Calculated properties

rhombohedral ordered Mg0.5Hg0.5Se (R3m), +2% equibiaxial strain in (10-10) | LDA (remark: doubtful: the gap is so narrow that the bands may be crossed or inverted) | computed minimum vertical band gap 0.076 eV
cubic lithium zinc phosphide (F-43m), -1% equibiaxial strain in (001) | GGA-PBEsol | hole conductivity effective mass (directional harmonic mean) 0.220 m₀ | strain-induced change in total energy 1.600 meV atom⁻¹ | mean biaxial stress (tension positive) -1.573 GPa
trigonal Ag2CuSn (P3m1), under 2.5 GPa | GGA-PBEsol | V/N 17.1 Å³/atom
monoclinic ordered W0.5Mo0.5Se2 (P21/m) | optB88-vdW (remark: doubtful: it includes the strain energy of another functional's geometry) | formation enthalpy -0.51 eV/atom
SnReS2Se2 (P3m1) | PBE+D3(BJ) | unit cell dimension a 3.487 Å | unit-cell parameter c 11.90 Å | ρ_calc 6.983 g/cm3 | mean nearest-neighbor separation 2.545 Å
rhombohedral ordered W0.5Mo0.5S2 (R3m), +1% equibiaxial strain in (0001) | PBE+D3(BJ) | V/N 17.5 Å³/atom
Sc3BN4 (Pm), at 6 GPa | GGA-PBEsol | computed minimum vertical band gap 0.968 eV
orthorhombic ditantalum pentoxide (Pbam) | GGA-PBEsol | m_e* 0.69 m₀
tetragonal niobium monoarsenide (I41md) | r²SCAN | elastic modulus C44 89.88 GPa | ν_H 0.267 | aggregate compressional wave velocity V_P 6.135 km/s | v_t (polycrystal) 3.457 km/s | Debye temperature (elastic) 440.3 K; vs experiment: Debye temperature 450 K (Weyl semimetal phase, single crystal, calorimetric, thermal relaxation calorimetry)
VIrSi2 (Pmc21) | r²SCAN | unit cell dimension a 3.885 Å | cell parameter along the b axis 4.538 Å | unit-cell parameter c 6.076 Å | ρ_calc 9.280 g/cm3 | mean nearest-neighbor separation 2.343 Å | minimum first-shell coordination distance d_min of Si 2.341 Å
rhombohedral Ge7Si4Sn3 (R3m), +1.5% equibiaxial strain in (0001) | r²SCAN | V/N 25.0 Å³/atom
In4GaAlN6 (P3m1), +2% uniaxial strain along [11-20] | GFN1-xTB (tight binding) | V/N 15.8 Å³/atom
tetragonal lithium manganese(II) phosphate (P-42c) | GGA-PBEsol | V/N 12.5 Å³/atom; vs experiment: LiMnPO4 (Pnma): volume 10.81 Å³/atom (diffraction)
hcp titanium | GGA-PBEsol (remark: without LO-TO splitting) | top zone-centre optical mode 193 1/cm
rhombohedral FNiV (R3m), -2.25% equibiaxial strain in (0001) | GGA-PBE | V/N 11.2 Å³/atom
trigonal LiSbTe2 (P-3m1), uniaxially strained by -3% along [0001] | HSE06@PBE | computed minimum vertical band gap 0.929 eV